Simulation summary

r²SCAN predicts that GaZrF<sub>5</sub> (#14) has a modulus of rigidity of 23.7 GPa, a Young's modulus of 60.2 GPa, a Poisson's ratio (μ) of 0.27, a theoretical density of 4.25 g/cc, a modulus of hydrostatic compression of 31.7 GPa and a universal elastic anisotropy (A<sub>U</sub>) of 4.8.

r²SCAN+U gives MgNi<sub>2</sub>O<sub>4</sub> (#88) a modulus of rigidity of 65.2 GPa, a Young's modulus of 174 GPa, a Poisson's ratio (μ) of 0.34, a theoretical density of 4.92 g/cc, a modulus of hydrostatic compression of 177 GPa and a universal elastic anisotropy (A<sub>U</sub>) of 1.3.

r²SCAN gives Sc3AgAl3Si2 (P-62m) a modulus of rigidity of 58.2 GPa, a Young's modulus of 147 GPa, a Poisson's ratio (μ) of 0.26, a theoretical density of 4.01 g/cc, a modulus of hydrostatic compression of 103 GPa and a universal elastic anisotropy (A<sub>U</sub>) of 0.45.

r²SCAN+rVV10 gives C7H14N4O5S (P1) a modulus of rigidity of 11.0 GPa, a Young's modulus of 28.7 GPa, a Poisson's ratio (μ) of 0.31, a theoretical density of 1.72 g/cc, a modulus of hydrostatic compression of 23.1 GPa and a universal elastic anisotropy (A<sub>U</sub>) of 3.6.

r²SCAN gives Ca2Mn2C3 (C2/m) a modulus of rigidity of 50.6 GPa, a Young's modulus of 130 GPa, a Poisson's ratio (μ) of 0.29, a theoretical density of 4.07 g/cc, a modulus of hydrostatic compression of 101 GPa and a universal elastic anisotropy (A<sub>U</sub>) of 1.6.

r²SCAN+U predicts that CuNi2AsO6 (R3) has a modulus of rigidity of 90.4 GPa, a Young's modulus of 235 GPa, a Poisson's ratio (μ) of 0.30, a theoretical density of 6.11 g/cc, a modulus of hydrostatic compression of 196 GPa and a universal elastic anisotropy (A<sub>U</sub>) of 0.13.

r²SCAN predicts that YV<sub>6</sub>Sn<sub>2</sub>Ge<sub>4</sub> (#191) has a modulus of rigidity of 102 GPa, a Young's modulus of 249 GPa, a Poisson's ratio (μ) of 0.22, a theoretical density of 7.22 g/cc, a modulus of hydrostatic compression of 147 GPa and a universal elastic anisotropy (A<sub>U</sub>) of 0.08.

r²SCAN predicts that CaGa<sub>2</sub>SnO<sub>6</sub> (#148) has a modulus of rigidity of 62.4 GPa, a Young's modulus of 160 GPa, a Poisson's ratio (μ) of 0.28, a theoretical density of 5.06 g/cc, a modulus of hydrostatic compression of 111 GPa and a universal elastic anisotropy (A<sub>U</sub>) of 1.5.

In experiments on PbHfS3 (Pnma), the density is 6.84 g/cm³ (orthorhombic, X-ray density). r²SCAN gives PbHfS<sub>3</sub> (#62) a modulus of rigidity of 20.7 GPa, a Young's modulus of 51.1 GPa, a Poisson's ratio (μ) of 0.24, a theoretical density of 6.59 g/cc, a modulus of hydrostatic compression of 29.9 GPa and a universal elastic anisotropy (A<sub>U</sub>) of 1.2.

Measurements on CaWO4 (I41/a) find a Young's modulus of 96 GPa, a Poisson's ratio of 0.29, a density of 6.12 g/cm³ (293 K) and a bulk modulus of 78 GPa. Measurements on CaWO4 (scheelite, I41/a) find a shear modulus of 37.4 GPa (single crystal, 298 K, isotropic average). r²SCAN gives CaWO4 (P2/c) a modulus of rigidity of 36.1 GPa, a Young's modulus of 94.7 GPa, a Poisson's ratio (μ) of 0.31, a theoretical density of 6.27 g/cc, a modulus of hydrostatic compression of 63.2 GPa and a universal elastic anisotropy (A<sub>U</sub>) of 5.4.

r²SCAN+U predicts that SrMgNiF<sub>6</sub> (#163) has a modulus of rigidity of 30.9 GPa, a Young's modulus of 81.7 GPa, a Poisson's ratio (μ) of 0.32, a theoretical density of 3.82 g/cc, a modulus of hydrostatic compression of 75.2 GPa and a universal elastic anisotropy (A<sub>U</sub>) of 1.0.

r²SCAN+rVV10 gives CaYSe2 (R-3m) a modulus of rigidity of 43.9 GPa, a Young's modulus of 109 GPa, a Poisson's ratio (μ) of 0.24, a theoretical density of 4.88 g/cc, a modulus of hydrostatic compression of 69.1 GPa and a universal elastic anisotropy (A<sub>U</sub>) of 1.1.

As measured, FeAsS (P21/c) has a density of 6.07 g/cm³ (arsenopyrite) and a bulk modulus of 123 GPa (powder, synchrotron X-ray diffraction in a diamond anvil cell to 28.2 GPa). r²SCAN predicts that arsenopyrite (FeAsS) has a modulus of rigidity of 130 GPa, a Young's modulus of 304 GPa, a Poisson's ratio (μ) of 0.17, a theoretical density of 6.34 g/cc, a modulus of hydrostatic compression of 152 GPa and a universal elastic anisotropy (A<sub>U</sub>) of 0.23.

r²SCAN predicts that Sr<sub>2</sub>CuRh<sub>3</sub>O<sub>8</sub> (#8) has a modulus of rigidity of 25.7 GPa, a Young's modulus of 71.3 GPa, a Poisson's ratio (μ) of 0.39, a theoretical density of 5.89 g/cc, a modulus of hydrostatic compression of 88.2 GPa and a universal elastic anisotropy (A<sub>U</sub>) of 6.1.

r²SCAN predicts that CuMnOSe (P4/nmm) has a modulus of rigidity of 18.2 GPa, a Young's modulus of 48.6 GPa, a Poisson's ratio (μ) of 0.34, a theoretical density of 5.14 g/cc, a modulus of hydrostatic compression of 28.1 GPa and a universal elastic anisotropy (A<sub>U</sub>) of 36.

r²SCAN+rVV10 predicts that La<sub>2</sub>PdPtSb<sub>2</sub> (#156) has a modulus of rigidity of 36.6 GPa, a Young's modulus of 96.9 GPa, a Poisson's ratio (μ) of 0.32, a theoretical density of 9.07 g/cc, a modulus of hydrostatic compression of 85.4 GPa and a universal elastic anisotropy (A<sub>U</sub>) of 0.36.

r²SCAN predicts that In<sub>6</sub>MoO<sub>12</sub> (#148) has a modulus of rigidity of 67.6 GPa, a Young's modulus of 179 GPa, a Poisson's ratio (μ) of 0.33, a theoretical density of 6.94 g/cc, a modulus of hydrostatic compression of 172 GPa and a universal elastic anisotropy (A<sub>U</sub>) of 0.39.

r²SCAN+rVV10 predicts that AuGa<sub>2</sub>Te<sub>4</sub> (#111) has a modulus of rigidity of 13.3 GPa, a Young's modulus of 36.0 GPa, a Poisson's ratio (μ) of 0.35, a theoretical density of 6.62 g/cc, a modulus of hydrostatic compression of 40.0 GPa and a universal elastic anisotropy (A<sub>U</sub>) of 0.91.

r²SCAN gives BiInTeO<sub>6</sub> (#163) a modulus of rigidity of 61.9 GPa, a Young's modulus of 162 GPa, a Poisson's ratio (μ) of 0.31, a theoretical density of 7.32 g/cc, a modulus of hydrostatic compression of 131 GPa and a universal elastic anisotropy (A<sub>U</sub>) of 0.63.

r²SCAN gives Mg<sub>3</sub>In<sub>2</sub>Ga<sub>2</sub> (#2) a modulus of rigidity of 16.4 GPa, a Young's modulus of 44.0 GPa, a Poisson's ratio (μ) of 0.34, a theoretical density of 4.84 g/cc, a modulus of hydrostatic compression of 44.3 GPa and a universal elastic anisotropy (A<sub>U</sub>) of 0.80.

r²SCAN predicts that Ba<sub>4</sub>PdZn<sub>3</sub> (#25) has a modulus of rigidity of 6.7 GPa, a Young's modulus of 18.1 GPa, a Poisson's ratio (μ) of 0.35, a theoretical density of 5.11 g/cc, a modulus of hydrostatic compression of 17.8 GPa and a universal elastic anisotropy (A<sub>U</sub>) of 1.9.

r²SCAN predicts that CaYMn<sub>4</sub>Ge<sub>4</sub> (#123) has a modulus of rigidity of 49.8 GPa, a Young's modulus of 122 GPa, a Poisson's ratio (μ) of 0.23, a theoretical density of 5.74 g/cc, a modulus of hydrostatic compression of 74.5 GPa and a universal elastic anisotropy (A<sub>U</sub>) of 0.04.

r²SCAN predicts that Ti<sub>3</sub>MoC<sub>4</sub> (#139) has a modulus of rigidity of 216 GPa, a Young's modulus of 519 GPa, a Poisson's ratio (μ) of 0.20, a theoretical density of 5.91 g/cc, a modulus of hydrostatic compression of 290 GPa and a universal elastic anisotropy (A<sub>U</sub>) of 0.03.

r²SCAN gives LaYIn2 (Pmmm) a modulus of rigidity of 29.6 GPa, a Young's modulus of 75.4 GPa, a Poisson's ratio (μ) of 0.27, a theoretical density of 6.65 g/cc, a modulus of hydrostatic compression of 54.7 GPa and a universal elastic anisotropy (A<sub>U</sub>) of 1.3.